At the SevenNet-0 (machine-learned potential) level, IrCo5 (C2/m) shows a lowest optical phonon at the zone centre (negative if imaginary) of 93.39 cm⁻¹.

According to r2SCAN, Al$_{4}$P$_{3}$As (Amm2) has a lowest optical phonon at the zone centre (negative if imaginary) of 93.17 cm⁻¹.

At the PBE+D3(BJ) level, GaInS$_{2}$ (P6$_{3}$mc) (in the InGaSe$_{2}$ lattice) shows a lowest optical phonon at the zone centre (negative if imaginary) of 13.34 cm⁻¹.

According to PET-OMat-S (machine-learned potential), NiPtFe$_{2}$ (Cmmm) has a lowest optical phonon at the zone centre (negative if imaginary) of 113.9 cm⁻¹.

At the MACE-MPA-0 (machine-learned potential) level, Cd4SSeTe2 (P3m1) shows a lowest optical phonon at the zone centre (negative if imaginary) of 23.06 cm⁻¹.

At the GFN1-xTB (tight binding) level, Mo3SnS4Se4 (Pmm2) (remark: doubtful: it relaxed to a cell whose proportions differ from the given one's by over 8%) shows a lowest optical phonon at the zone centre (negative if imaginary) of 12.68 cm⁻¹.

According to PBE, AlInO$_{3}$ (R3m) (+1.6% [0001] uniaxial strain) has a lowest optical phonon at the zone centre (negative if imaginary) of 173.5 cm⁻¹.

At the MACE-MPA-0 (machine-learned potential) level, LaB$_{3}$O$_{6}$ (C2) shows a lowest optical phonon at the zone centre (negative if imaginary) of 77.58 cm⁻¹.

At the SevenNet-l3i5 (machine-learned potential) level, Fe$_{2}$ZrHfSi$_{2}$ (P$\bar{6}$2m) shows a lowest optical phonon at the zone centre (negative if imaginary) of 84.25 cm⁻¹.

According to PBE+D3(BJ), WS$_{2}$ (P6$_{3}$/mmc) has a lowest optical phonon at the zone centre (negative if imaginary) of 30.19 cm⁻¹, a mean electronic relative permittivity of 11.61 and a long-wavelength refractive index (mean over directions) of 3.407. As measured, it has a refractive index of 3.75 (at 1550 nm, in the basal plane, spectroscopic ellipsometry). As measured, WS2 (3R, R3m) has an electronic permittivity of 6.8 (along c, 77 K, derived from reflectance at 0.83 um, liquid-nitrogen temperature).

According to rev-vdW-DF2, MoWTe$_{4}$ (P$\bar{6}$m2) (+1.5% biaxial (0001) strain at constant perpendicular cell length) has a lowest optical phonon at the zone centre (negative if imaginary) of 22.99 cm⁻¹.

According to SevenNet-0 (machine-learned potential), Al$_{3}$Au$_{3}$Hf$_{2}$ (Amm2) has a lowest optical phonon at the zone centre (negative if imaginary) of 27.61 cm⁻¹.

At the MACE-MPA-0 (machine-learned potential) level, Mn2Al2PbSi (P4mm) shows a lowest optical phonon at the zone centre (negative if imaginary) of 97.39 cm⁻¹.

According to PBE, chalcopyrite GaCuSe$_{2}$ (+1% biaxial strain parallel to (001)) has a lowest optical phonon at the zone centre (negative if imaginary) of 62.27 cm⁻¹.

According to PBEsol, CdZnSeTe (R3m) (+0.5% uniaxial strain along [1-100]) has a lowest optical phonon at the zone centre (negative if imaginary) of 38.10 cm⁻¹.

At the PBEsol level, BaLiH$_{3}$ (Pm$\bar{3}$m) shows a lowest optical phonon at the zone centre (negative if imaginary) of 293.0 cm⁻¹.

According to MACE-MPA-0 (machine-learned potential), CoRuSi$_{2}$ (P2$_{1}$) has a lowest optical phonon at the zone centre (negative if imaginary) of 135.0 cm⁻¹.

At the r2SCAN level, MgS (P6$_{3}$mc) (+2% biaxial strain parallel to (0001)) shows a lowest optical phonon at the zone centre (negative if imaginary) of 38.55 cm⁻¹, a mean electronic relative permittivity of 3.759, a long-wavelength refractive index (mean over directions) of 1.939 and a birefringence (extraordinary less ordinary index) of -0.001. In the lab, unstrained MgS (Fm-3m) shows a refractive index of 2.268 (at 589 nm, 298 K). In the lab, unstrained MgS (rock-salt, Fm-3m) shows an electronic permittivity of 5.11.

At the PET-MAD-S 1.6 (machine-learned potential) level, GaAl3As4 (Amm2) (-1.2% biaxial strain in the (100) plane) shows a lowest optical phonon at the zone centre (negative if imaginary) of 64.24 cm⁻¹.

At the SevenNet-l3i5 (machine-learned potential) level, TaPb$_{2}$BiO$_{6}$ (Pmm2) shows a lowest optical phonon at the zone centre (negative if imaginary) of -132.8 cm⁻¹.

At the PBE+D3(BJ) level, tetragonal BaO$_{2}$ shows a lowest optical phonon at the zone centre (negative if imaginary) of 152.7 cm⁻¹.

At the PBE level, ZnMgO$_{2}$ (P3m1) (+2% biaxial strain parallel to (0001)) shows a lowest optical phonon at the zone centre (negative if imaginary) of 136.8 cm⁻¹, a mean electronic relative permittivity of 3.826 and a long-wavelength refractive index (mean over directions) of 1.956.

According to PBEsol, CsCl-type OsSi (+1.5% shear deformation between [110] and [001]) has a lowest optical phonon at the zone centre (negative if imaginary) of 230.1 cm⁻¹.

According to PBE, Sn$_{2}$Co (I4/mcm) has a lowest optical phonon at the zone centre (negative if imaginary) of 91.91 cm⁻¹.

At the PBE level, AlGa$_{2}$LuO$_{6}$ (R3) shows a lowest optical phonon at the zone centre (negative if imaginary) of 134.4 cm⁻¹, a mean electronic relative permittivity of 4.127, a long-wavelength refractive index (mean over directions) of 2.031 and a birefringence (extraordinary less ordinary index) of -0.032.

According to PBE+D3(BJ), MoWO$_{2}$S$_{2}$ (P$\bar{6}$m2) (at a pressure of 6 GPa) has a lowest optical phonon at the zone centre (negative if imaginary) of 38.39 cm⁻¹.

According to LDA, CuAu-ordered GaInSb$_{2}$ has a lowest optical phonon at the zone centre (negative if imaginary) of 44.05 cm⁻¹.

At the PET-OMAD-S (machine-learned potential) level, B2 MgLa (Pm$\bar{3}$m) (-1% biaxial strain parallel to (110)) shows a lowest optical phonon at the zone centre (negative if imaginary) of 189.7 cm⁻¹.

At the PET-OMAD-S (machine-learned potential) level, Cd$_{7}$Pd (Pmm2) shows a lowest optical phonon at the zone centre (negative if imaginary) of 34.73 cm⁻¹.

At the LDA level, B2 YRh (Pm-3m) (-1.5% uniaxial strain along [001]) shows a lowest optical phonon at the zone centre (negative if imaginary) of 149.9 cm⁻¹.

According to PBEsol, L12 Fe$_{3}$Ge has a lowest optical phonon at the zone centre (negative if imaginary) of 174.7 cm⁻¹.

According to PBEsol, cubic HfO$_{2}$ (Fm$\bar{3}$m) (at a pressure of 4 GPa) has a lowest optical phonon at the zone centre (negative if imaginary) of 252.7 cm⁻¹ and a mean electronic relative permittivity of 5.221. In the lab, HfO2 (phase not stated) at ambient pressure shows an electronic permittivity of 4 (refractive index squared).